Calculated properties

According to r2SCAN+rVV10, the (010) surface plane of magnesium zinc selenide MgZnSe2 [Pmn21, no. 31] (remark: about 0.3 eV less on a face of like energy) has a semi-local DFT electron affinity (EA) of 3.98 eV and a depth of the valence band maximum below the vacuum level in semilocal DFT of 6.46 eV.
According to r2SCAN+rVV10, the (010) surface plane of sodium terbium cadmium telluride NaTbCdTe3 [Cmcm, no. 63] (remark: 4f levels left out) has a semi-local DFT electron affinity (EA) of 2.70 eV and a depth of the valence band maximum below the vacuum level in semilocal DFT of 4.43 eV.
At the r2SCAN+rVV10 level, AlSiTe (0001) [R-3m, no. 166] shows a semi-local DFT electron affinity (EA) of 3.48 eV and a depth of the valence band maximum below the vacuum level in semilocal DFT of 4.58 eV.
At the r2SCAN+rVV10 level, the (111) surface of cubic K2SiF6 [Fm-3m] shows a semi-local DFT electron affinity (EA) of -0.39 eV and a depth of the valence band maximum below the vacuum level in semilocal DFT of 8.31 eV.
At the r2SCAN+rVV10 level, the (110) surface of Na2HgO2 [I4/mmm] shows a semi-local DFT electron affinity (EA) of 2.95 eV and a depth of the valence band maximum below the vacuum level in semilocal DFT of 4.95 eV.
According to r2SCAN+U+rVV10, the (100) surface of Sr2NiWO6 [I4/m] (remark: about 0.9 eV less on a face of like energy) has a semi-local DFT electron affinity (EA) of 3.01 eV and a depth of the valence band maximum below the vacuum level in semilocal DFT of 6.47 eV.
At the r2SCAN+rVV10 level, CsAgTeS3 (111) [P213, no. 198] (remark: from the mean of two faces 1.2 eV apart; about 0.7 eV more on a face of like energy) shows a semi-local DFT electron affinity (EA) of 2.85 eV and a depth of the valence band maximum below the vacuum level in semilocal DFT of 5.37 eV.
At the r2SCAN level, Er2OS2 (10-2) [P21/c, no. 14] (remark: 4f levels left out) shows a semi-local DFT electron affinity (EA) of 2.80 eV and a depth of the valence band maximum below the vacuum level in semilocal DFT of 5.83 eV.
At the r2SCAN level, bismuth metasilicate (310) [Cmc21, no. 36] (remark: about 1.4 eV less on a face of like energy) shows a semi-local DFT electron affinity (EA) of 3.47 eV and a depth of the valence band maximum below the vacuum level in semilocal DFT of 6.77 eV.
At the r2SCAN+rVV10 level, Ga2TeS2 (110) [I41md, no. 109] shows a semi-local DFT electron affinity (EA) of 3.38 eV and a depth of the valence band maximum below the vacuum level in semilocal DFT of 5.82 eV.
At the r2SCAN+rVV10 level, NaGaGeS4 (110) [I-4, no. 82] (remark: from the mean of two faces 0.6 eV apart; a learned potential puts a cut that couldn't be used 0.10 J/m² lower) shows a semi-local DFT electron affinity (EA) of 3.66 eV and a depth of the valence band maximum below the vacuum level in semilocal DFT of 6.92 eV.
According to r2SCAN+rVV10, the (010) surface plane of lanthanum gallium selenide LaGaSe2 [Pm, no. 6] (remark: a learned potential puts a cut that couldn't be used 0.07 J/m² lower) has a semi-local DFT electron affinity (EA) of 3.91 eV and a depth of the valence band maximum below the vacuum level in semilocal DFT of 4.66 eV.
According to r2SCAN, BaZn2Si2O7 (110) [Cmcm, no. 63] (remark: about 1.3 eV less on a face of like energy) has a semi-local DFT electron affinity (EA) of 3.07 eV and a depth of the valence band maximum below the vacuum level in semilocal DFT of 7.08 eV.
At the r2SCAN+rVV10 level, the (011) surface of Zn2NBr [Pnma] shows a semi-local DFT electron affinity (EA) of 4.36 eV and a depth of the valence band maximum below the vacuum level in semilocal DFT of 6.91 eV.
At the r2SCAN+U+rVV10 level, perovskite Mn2CrSbO6 (011) (remark: about 0.9 eV more on a face of like energy) shows a semi-local DFT electron affinity (EA) of 2.73 eV and a depth of the valence band maximum below the vacuum level in semilocal DFT of 5.14 eV.
At the r2SCAN+rVV10 level, holmium scandate (121) [Pnma, no. 62] (remark: 4f levels left out) shows a semi-local DFT electron affinity (EA) of 1.72 eV and a depth of the valence band maximum below the vacuum level in semilocal DFT of 6.85 eV.
At the r2SCAN+rVV10 level, the (010) surface plane of zirconium vanadium oxide ZrVO4 [P2/c, no. 13] (remark: about 0.5 eV less on a face of like energy) shows a semi-local DFT electron affinity (EA) of 5.46 eV and a depth of the valence band maximum below the vacuum level in semilocal DFT of 5.73 eV.
Experimentally, BaSi2 (Pnma) has an electron affinity of 3.2 eV (film). At the r2SCAN level, the (001) surface of orthorhombic BaSi2 [Pnma] (remark: about 1.1 eV more on a face of like energy) shows a semi-local DFT electron affinity (EA) of 2.06 eV and a depth of the valence band maximum below the vacuum level in semilocal DFT of 3.07 eV.
According to r2SCAN+U+rVV10, yttrium chromite (121) [Pnma, no. 62] has a semi-local DFT electron affinity (EA) of 2.84 eV and a depth of the valence band maximum below the vacuum level in semilocal DFT of 5.84 eV.
According to r2SCAN+rVV10, chalcopyrite BeSnAs2 (110) has a semi-local DFT electron affinity (EA) of 4.18 eV and a depth of the valence band maximum below the vacuum level in semilocal DFT of 5.07 eV.
According to r2SCAN, the (100) surface of ThGeO4 [I41/amd] has a semi-local DFT electron affinity (EA) of 2.85 eV and a depth of the valence band maximum below the vacuum level in semilocal DFT of 7.57 eV.
At the r2SCAN+rVV10 level, the (001) surface of Ba3In2O5Cl2 [I4/mmm] shows a semi-local DFT electron affinity (EA) of 3.38 eV and a depth of the valence band maximum below the vacuum level in semilocal DFT of 5.61 eV.
According to r2SCAN, the (001) surface plane of cadmium indium bromide CdInBr3 [Pnma, no. 62] has a semi-local DFT electron affinity (EA) of 3.41 eV and a depth of the valence band maximum below the vacuum level in semilocal DFT of 5.90 eV.
At the r2SCAN+rVV10 level, erbium stannate pyrochlore (110) (remark: a learned potential puts a cut that couldn't be used 0.46 J/m² lower; 4f levels left out) shows a semi-local DFT electron affinity (EA) of 2.52 eV and a depth of the valence band maximum below the vacuum level in semilocal DFT of 6.08 eV.